Computed values

| Crystal | Space group | System | Functional | Remark | Mean atomic volume [Å3/atom] | measured |
|---|---|---|---|---|---|---|
| CrTiCN | R3m | - | DFT-PBEsol | - | 9.0 | - |
| orthorhombic aluminum | Cmcm, orthorhombic | - | PET-OMAD-S (machine-learned potential) | - | 17.3 | Al (Fm-3m): volume 16.41 Å³/atom (diffraction) |
| orthorhombic silicon dioxide | Pccn, orthorhombic | - | BKS (force field) | - | 13.6 | SiO2 (P3221): volume 13.03 Å³/atom (diffraction) |
| anduoite (ruthenium diarsenide) | - | - | DFT-PBEsol | - | 16.6 | volume 16.61 Å³/atom (diffraction) |
| CaF2-type Al2Pt | - | - | DFT-PBEsol | - | 17.2 | volume 17.20 Å³/atom (diffraction) |
| B2 nickel monosilicide | Pm-3m, cubic | - | DFT-PBEsol | - | 11.0 | NiSi (Pnma): volume 12.15 Å³/atom (diffraction) |
| TiNbO4 | I-4m2 | - | DFT (LDA) | doubtful | 11.8 | - |
| rock-salt zirconium monocarbide | - | +1.5% uniaxial strain along [001] | RPBE | - | 13.3 | unstrained ZrC (Fm-3m): volume 12.98 Å³/atom (298 K, diffraction) |
| rhombohedral CuIn | R-3m, rhombohedral | - | PBE+SOC | - | 18.6 | - |
| tetragonal molybdenum dioxide | I41/amd, tetragonal | - | rev-vdW-DF2 | - | 12.9 | MoO2 (P21/c): volume 10.96 Å³/atom (diffraction) |
| TaNb2VO10 | Amm2 | +1% biaxial strain in the (100) plane | DFT-PBEsol | - | 16.6 | - |
| trigonal ordered Hf1.5Ti1.5Al3C5 | P-3m1, trigonal | - | DFT-PBEsol | - | 11.2 | - |
| trigonal ordered Mo0.75W0.25S1.25Se0.75 | P3m1, trigonal | +1.6% biaxial strain in the (0001) plane | PBE+D3(BJ) | - | 18.6 | - |
| 6H-cadmium(II) iodide | P-3m1, trigonal | -3% biaxial strain in the (0001) plane | PBE+D3(BJ) | - | 34.1 | unstrained CdI2 (P3m1): volume 35.47 Å³/atom (diffraction) |
| orthorhombic ordered Ga0.5Al0.5As0.5Sb0.5 | Pmm2, orthorhombic | - | DFT-PBEsol | - | 25.8 | - |
| HfZrS4 | P-4m2 | - | DFT (LDA) | - | 19.5 | - |